1. Pd1 Rb2 S1 Se1 (C2/m), C2/m order with 100% unlike pairs: PET-MAD-S 1.6 (machine-learned potential) energy relative to the ordered Imm2 structure 0.673 meV per atom
2. Ge1 In2 S2 Te2 (Pmm2), at 0.5 GPa: PET-OMAD-S (machine-learned potential) V/N 25 Å³ per atom
3. Fe5CoRh2 (I4/mmm), -2.25% biaxial strain in the (001) plane, other dimensions held: r2SCAN total magnetic moment per atom 2.3 μB/atom
4. Li₂PtH₆ (lithium hexahydridoplatinate(IV)) (Fm-3m): HSE06 E_f -0.4 eV/atom
5. Au2InO4 (I41/a): MACE-MPA-0 (machine-learned potential) (remark: without LO-TO splitting) highest phonon wavenumber at q = 0 (without LO–TO splitting) 505 cm-1
6. Mn2Fe2Co3 (R3m): SevenNet-0 (machine-learned potential) (remark: without LO-TO splitting) highest phonon wavenumber at q = 0 (without LO–TO splitting) 440 cm-1
7. Ru2CuAl4 (I4/mmm): PET-OMat-S (machine-learned potential) bulk modulus B0 130 GPa
8. Fe3Al4 (C2/m): PET-OMat-S (machine-learned potential) (remark: doubtful: it relaxed to a cell whose proportions differ from the given one's by over 8%) E_f -0.2 eV/atom
9. Lu2Cu2SrPbS6 (Amm2), +1.5% uniaxial strain along [100], other dimensions held: HISS conduction-band effective mass 0.61 mₑ
10. YSe (yttrium monoselenide) (Fm-3m), on the lattice of YS: PET-OMat-S (machine-learned potential) G_Hill 29.12 GPa, Young's modulus (Voigt–Reuss–Hill average) 81.37 GPa, elastic tensor component C11 322.3 GPa, elastic tensor component C12 36.94 GPa, elastic tensor component C44 0.52 GPa, Poisson's ratio (Hill) 0.397
11. ordered Ge₀.₇₅Si₀.₂₅C (P-6m2), +2% uniaxial strain along [11-20]: GFN1-xTB (tight binding) (remark: doubtful: it relaxed to a cell whose proportions differ from the given one's by over 8%) direction-averaged hole mass mh (harmonic mean) 2.447 mₑ, total energy per atom referenced to zero strain 6.697 meV per atom, uniaxial stress (+ tensile, − compressive) 5.813 GPa
12. Co1 Ge2 V1 (P4/nmm): SevenNet-l3i5 (machine-learned potential) V/N 14 Å³ per atom
13. NbPt3 (P21/m): PET-OMAD-S (machine-learned potential) V/N 15 Å³ per atom; vs experimental value: volume 15.35 Å³/atom (diffraction)
14. Ag1 Au6 Nb1 (C2/m): PBEsol+DMFT long-time d-shell moment in the paramagnet (maximum over sites) 0.318 μ_B, largest instantaneous d-shell moment m_inst 1.835 μ_B, quasiparticle mass renormalization 1.139
15. F5 Fe1 Rb2 (P4/mmm): HSE06 V/N 20 Å³ per atom; vs experimental value: F5 Fe1 Rb2 (Pnma): volume 16.48 Å³/atom (diffraction)
16. Ca1 Sn2 Te3 (P-3m1): GLLB-SC calculated band-gap energy 1.1 eV